Computed values

| Crystal | Symmetry | System | Functional | Remark | Result | expt. |
|---|---|---|---|---|---|---|
| aluminum vanadate | I-4m2, No. 119 | Zn atom occupying an Al lattice site, 1 in 5 | GGA-PBE | - | lattice constant a 3.720 Å; lattice constant c 9.332 Å; mean distance from the doped site to its 6 nearest neighbours 2.088 Å; change in volume per atom 3.231 % | - |
| CuAl3 | C2/m | (010) surface, 4.2 Å film | GGA-PBEsol | - | surface energy 1.3 J/m² | - |
| bcc iron(110) surface | Im-3m, No. 229 | 3.9 Å film | GGA-PBEsol | - | surface energy 2.9 J/m² | Fe (Im-3m): mean surface energy = 2.17 J/m² |
| AlB2N3(010) surface | Cm, No. 8 | 7.9 Å film | LDA | - | surface energy 1.7 J/m² | - |
| Mo4SSe7 | P3m1 | neutral Mo interstitial, 36-atom cell | rVV10 | - | net spin moment of the cell 4 μB; largest spin moment on one atom 2.170 μB | - |
| La3TeS2 | I4/mmm | - | r²SCAN | - | elastic Debye temperature 264.3 K | - |
| Sb2SeSTe | P2/m, No. 10 | nanosheet, 2 layers | LDA | - | computed band gap 0.5 eV | - |
| CdCl2-type CoCl2 | R-3m | sheet, 1 layer | rVV10 | - | largest spin moment on one atom 2.508 μB | - |
| Sc3CoC4(100) surface | Immm, No. 71 | 6.8 Å film | r²SCAN | - | mean distance to the nearest neighbour 1.821 Å; distance between the film's outermost nuclei 5.298 Å; shortest distance between two atoms 1.345 Å | - |
| InGaNAs | P3m1, No. 156 | - | GGA-PBEsol | - | density of states within about 0.2 eV of the Fermi level 0.110 states/eV per atom | - |
| β-gallium(II) sulfide | - | nanosheet, 3 layers | PBE+D4 | - | ionization potential 5.8 eV | GaS (P63/mmc): ionisation energy = 6.5 eV (ultraviolet photoemission in ultrahigh vacuum) |
| SbVSe4 | - | nanosheet | HSE | - | net magnetic moment 0.3 μB per atom | - |
| Sn4C3Ge(11-20) surface | R3m, No. 160 | 5.7 Å film | r²SCAN | - | computed band gap 0.0 eV | - |
| Ge4S2TeSe | Pc, No. 7 | - | HSE | doubtful: it includes the strain energy of another functional's geometry | energy of mixing from Ge2SSe and Ge2STe in the Pmn21 structure 3.363 meV/atom | - |
| Ga2ScN3 | P63mc | Cd substituting for Ga (site 1 of 2), 25% Cd | revPBE | doubtful: a missing or small moment may come from starting with too little spin, or none | net spin moment of the cell 0.000 μB; largest spin moment on one atom 0.000 μB | - |
| MoCrTe4 | P-6m2, No. 187 | neutral vacant Te site (next to 3 Cr), 24-atom cell | rev-vdW-DF2 | - | density of states within about 0.4 eV of the Fermi level 0.344 states/eV per atom; spin polarisation near the Fermi level 37.05 %; net spin moment of the cell 8.017 μB; largest spin moment on one atom 2.499 μB | - |
| α-aluminum(001) surface | - | 10.0 Å film | LDA | - | mean distance to the nearest neighbour 2.817 Å; distance between the film's outermost nuclei 8.127 Å; shortest distance between two atoms 2.817 Å | - |
| Cd2PI | P3m1, No. 156 | neutral vacant Cd site (4-fold site), 36-atom cell, from the pure elements | revTPSS | doubtful: it includes the strain energy of another functional's geometry | formation energy 0.7 eV | - |
| HfZr2TiSe8 | P2/m | sheet, 1 layer | r²SCAN+rVV10 | - | ionization potential 5.8 eV | - |
| BaPtGe | P213 | (001) surface, 13.7 Å film | SCAN | - | computed band gap 0.0 eV | - |
| TaSiC2(10-10) surface | P63mc, No. 186 | 13.9 Å film | GGA-PBEsol | - | surface energy 1.7 J/m² | - |
| Cu2NF | P-4m2 | O substituting for F, 25% O | GGA-PBEsol | - | density of states within about 0.4 eV of the Fermi level 0.363 states/eV per atom | - |
| Hf2ZrTiN4 | Pmmm | - | GGA-PBE | doubtful: it includes the strain energy of another functional's geometry | formation energy -1.8 eV per atom | - |
| beta-manganese monoboride | - | - | GGA-PBE | - | density of states within about 0.2 eV of the Fermi level 0.494 states/eV per atom; spin polarisation near the Fermi level 27.96 %; largest spin moment on one atom 1.937 μB | - |
| GaBiO3 | R3c | - | GGA-PBE | - | formation energy -1.5 eV per atom | - |
| zincblende SiSn | - | - | PET-OMAD-S (machine-learned potential) | - | volume 27 Å³ per atom | - |
| Bi3Se4 | R-3m | sheet, 1 layer | PBE+D3(BJ) | - | density of states within about 0.2 eV of the Fermi level 0.334 states/eV per atom | - |
| LaCo4Ni | Cmmm | - | r²SCAN | - | net magnetic moment 1.0 μB per atom | - |
| Pb2SSe | Pmn21 | (100) surface, 6.4 Å film | PET-OMAD-S (machine-learned potential) | doubtful | surface energy 0.5 J/m² | - |
| germanium monosulfide | R3m, No. 160 | - | GGA-PBEsol | - | lattice constant a 3.760 Å; lattice constant c 9.408 Å | - |
| Ga3P2As(100) surface | I-4m2, No. 119 | 3.9 Å film | GGA-PBEsol | - | surface energy 0.6 J/m² | - |
| magnesium oxide | - | (110) surface slab, about 10 Å thick | GGA-PBE | - | lattice constant a 3.003 Å; lattice constant b 4.247 Å; mean distance to the nearest neighbour 2.065 Å; height between the outermost atoms 8.922 Å | - |